1. MgCo2BiO6 (R3), neutral Bi monovacancy (V(Bi)), simulation box of 40 atoms: MS-PBEl density of states within about 0.4 eV of the Fermi level 0.237 states/eV per atom, spin polarisation near the Fermi level -39.22 %, net spin moment of the cell 1.369 μB, largest spin moment on one atom 0.202 μB
2. Ti2Ru3Ga (P-3m1), In at the Ga position (In(Ga)), site fraction 1/6: DFT (PBEsol) density of states within about 0.4 eV of the Fermi level 0.578 states/eV per atom
3. BaCaCuBiO5 (P4mm): HSE06 hybrid DFT (remark: doubtful) density of states within about 0.4 eV of the Fermi level 0.104 states/eV per atom
4. Sn3Ge2S2Se8 (P-3m1), Cl substituting for S, 1 in 6: r2SCAN+D3(BJ) density of states within about 0.4 eV of the Fermi level 0.303 states/eV per atom
5. MgIrZn2 (I4/mmm), Ru substituting for Ir, 1 in 9: HISS density of states within about 0.4 eV of the Fermi level 0.275 states/eV per atom
6. In7As3Sb4 (C2/m), Hg at the In position (Hg(In)) (next to 1 As and 5 Sb), site fraction 1/21: DFT (PBEsol) density of states within about 0.4 eV of the Fermi level 0.496 states/eV per atom
7. TiTaCo2Al4 (Pmm2): HSEsol+SOC density of states within about 0.4 eV of the Fermi level 0.265 states/eV per atom
8. Au5Ag4In6 (Cm), Zn at the Ag position (Zn(Ag)) (site 3 of 4), site fraction 1/12: DFT (PBEsol) density of states within about 0.4 eV of the Fermi level 0.353 states/eV per atom
9. ZnV2O4 (I41/amd): LDA+U density of states within about 0.4 eV of the Fermi level 0.413 states/eV per atom, largest spin moment on one atom 1.745 μB [measured: ordered moment 0.65 μB (for V, 1.8 K, neutron powder diffraction)]
10. Fe12Ga3Ge (Imm2): DFT (PBEsol) density of states within about 0.4 eV of the Fermi level 0.784 states/eV per atom, spin polarisation near the Fermi level -8.72 %, largest spin moment on one atom 2.164 μB, energy of mixing from Fe3Ge and Fe3Ga in the P63/mmc structure -4.948 meV/atom
11. Ti6Ge2Pt (P-62m): r2SCAN meta-GGA density of states within about 0.4 eV of the Fermi level 0.941 states/eV per atom
12. B2 ScZn: DFT-LDA density of states within about 0.4 eV of the Fermi level 0.900 states/eV per atom